{"formula": "PbFCl-type SrFI", "case": "2D sheet, 1 layer", "xc": "PBE+D3(BJ)", "mean nearest-neighbor separation [Å]": 2.810, "height difference Δz between the highest and lowest atoms [Å]": 6.076, "a [Å]": 4.207}
{"formula": "CaMnSi", "sg": "P4/nmm", "case": "Ga substituting for Si, 1 in 8", "xc": "r2SCAN", "remark": "doubtful: it includes the strain energy of another functional's geometry", "substitutional energy [eV]": 0.45}
{"formula": "Bi1 Ge2 S5 Sb1", "sg": "No. 8", "xc": "vdW-DF-cx", "remark": "doubtful: it includes the strain energy of another functional's geometry", "E_mix (ref. Ge2Sb2S5 and Ge2Bi2S5, both Cm) [meV per atom]": 4.256}
{"formula": "Hf4C3N", "sg": "R-3m", "case": "B substituting for C (site 2 of 2), 1 in 12", "xc": "r2SCAN", "remark": "doubtful", "substitutional energy [eV]": 1.36}
{"formula": "In1 N3 Sc2", "sg": "No. 164", "case": "(10-10) face, 11.3 Å film", "xc": "HSE06", "ionization potential (IP) [eV]": 4.14}
{"formula": "C49 zirconium disilicide", "case": "(001) face, 9.1 Å film", "xc": "LDA", "remark": "doubtful", "DOS within ~0.2 eV of E_F [states/eV per atom]": 0.326}
{"formula": "YMn6Sn4Ge2", "sg": "P6/mmm", "xc": "r2SCAN", "remark": "doubtful: it includes the strain energy of another functional's geometry", "enthalpy of formation [eV per atom]": -0.23}
{"formula": "Ru2Cl3Br3", "sg": "Amm2", "case": "Fe substituting for Ru, 1 in 8", "xc": "rVV10", "a [Å]": 5.852, "b [Å]": 10.81, "lattice parameter c [Å]": 6.255, "average nearest-neighbor distance at the 6-coordinate dopant site [Å]": 2.493, "volume change per atom [%]": 0.449}
{"formula": "Ge3 Mo2 Nb2 Si5", "sg": "No. 38", "xc": "LAK", "DOS within ~0.4 eV of E_F [states/eV per atom]": 0.277}
{"formula": "Ca1 Mn1 Zn2", "sg": "No. 129", "xc": "MACE-MPA-0 (machine-learned potential)", "remark": "doubtful: it relaxed to a cell whose proportions differ from the given one's by over 8%", "minimum optical phonon frequency ω_min at the Γ point (imaginary modes negative) [cm-1]": 54.85}
{"formula": "Ga3 In1 O6", "sg": "No. 146", "xc": "HSE06@PBE", "theoretical bandgap [eV]": 3.78, "experiment": "In0.5Ga1.5O3 (alloy, monoclinic beta-Ga2O3 type (dominant), C2/m): band gap = 4.55 eV (film)"}
{"formula": "Si1 Sn3", "sg": "No. 115", "xc": "HSE03", "theoretical bandgap [eV]": 0.00}
{"formula": "hafnium silicate", "sg": "No. 119", "case": "(100) face, 5.6 Å film", "xc": "SevenNet-0+D3(BJ) (machine-learned potential)", "E_surf [J/m^2]": 0.81}
{"formula": "Mo1 O6 W1", "sg": "No. 6", "case": "2D sheet, 1 layer", "xc": "LDA", "remark": "doubtful", "ionization potential (IP) [eV]": 8.24}
{"formula": "L21 MnRh2Ge", "case": "(110) face, 8.5 Å film", "xc": "PBEsol", "magnetization M [μB/atom]": 1.07}
{"formula": "Ag3Sn", "sg": "P-6m2", "case": "Bi substituting for Sn, 25% Bi", "xc": "LDA", "a [Å]": 3.039, "lattice parameter c [Å]": 9.260, "average nearest-neighbor distance at the 12-coordinate dopant site [Å]": 3.045, "volume change per atom [%]": 2.565}
{"formula": "wurtzite zinc telluride", "sg": "No. 186", "case": "(11-20) face, 8.7 Å film", "xc": "HSE06", "electron affinity [eV]": 3.05, "experiment": "ZnTe (cubic, F-43m): electron affinity = 3.5 eV"}
{"formula": "rock-salt zirconium nitride", "sg": "No. 225", "case": "(001) face, 13.7 Å film", "xc": "revPBE", "DOS within ~0.2 eV of E_F [states/eV per atom]": 0.298}
{"formula": "η-AuSn4", "sg": "No. 68", "case": "(001) face, 6.7 Å film", "xc": "PBEsol", "remark": "doubtful", "DOS within ~0.2 eV of E_F [states/eV per atom]": 0.539}
{"formula": "titanium monosilicide", "sg": "No. 65", "case": "(010) face, 16.8 Å film", "xc": "PBEsol", "remark": "doubtful: it includes the strain energy of another functional's geometry", "E_surf [J/m^2]": 1.49}
{"formula": "Ga1 In3 S3 Se1", "sg": "No. 6", "xc": "PBE+D3", "conduction-band effective mass [m_0]": 0.14}
{"formula": "Ga2Al3Sb5", "sg": "C2", "case": "(100) surface, 19.4 Å film", "xc": "r2SCAN+rVV10", "ionization potential (IP) [eV]": 4.70}
{"formula": "sodium yttrium sulfide", "sg": "No. 166", "case": "(11-20) face, 7.9 Å film", "xc": "SevenNet-l3i5 (machine-learned potential)", "E_surf [J/m^2]": 0.78}
{"formula": "potassium", "case": "(111) thin film, about 12 Å thick, with Cs for the outermost K", "xc": "PBE", "remark": "doubtful", "DOS within ~0.2 eV of E_F [states/eV per atom]": 1.062}
{"formula": "O4 Si1 Sn1", "sg": "No. 47", "xc": "r2SCAN", "volume per atom [Å³ per atom]": 10.1}
{"formula": "N2 Ti1 Zr3", "sg": "No. 38", "case": "(010) face, 3.8 Å film", "xc": "r2SCAN", "DOS within ~0.2 eV of E_F [states/eV per atom]": 0.869}
{"formula": "B4 magnesium oxide", "case": "(10-10) face, 11.4 Å film", "xc": "r2SCAN", "ionization potential (IP) [eV]": 5.66, "experiment": "MgO (Fm-3m): ionisation energy = 6.7 eV (MIES)"}
{"formula": "As1 Li4 P3 Zn4", "sg": "No. 215", "xc": "r2SCAN", "harmonic mean of the directional hole effective masses [m_0]": 0.227}
{"formula": "Nb3CN2", "sg": "Amm2", "case": "V substituting for Nb (next to 6 N), 16.7% V", "xc": "LDA", "remark": "doubtful: the average over energy may be far from the value at the Fermi level itself, and can even change the other way", "DOS within ~0.4 eV of E_F [states/eV per atom]": 0.447}
{"formula": "Au2 Bi2 In1 Sn1", "sg": "No. 160", "case": "(11-20) face, 9.4 Å film", "xc": "PBEsol", "workfunction [eV]": 4.29}
{"formula": "Ge2SSe", "case": "neutral Se-on-Ge antisite (next to 2 S and 1 Se) in a sheet, 32-atom cell, from the pure elements", "xc": "r2SCAN", "remark": "doubtful: it includes the strain energy of another functional's geometry", "formation enthalpy [eV]": 1.72}
{"formula": "Ga2 S1 Se1", "sg": "No. 156", "case": "As-for-Se substitution (site 2 of 2), 1 in 8", "xc": "PBE+D3(BJ)", "a [Å]": 3.721, "lattice parameter c [Å]": 15.21, "average nearest-neighbor distance at the 3-coordinate dopant site [Å]": 2.403, "volume change per atom [%]": -1.188}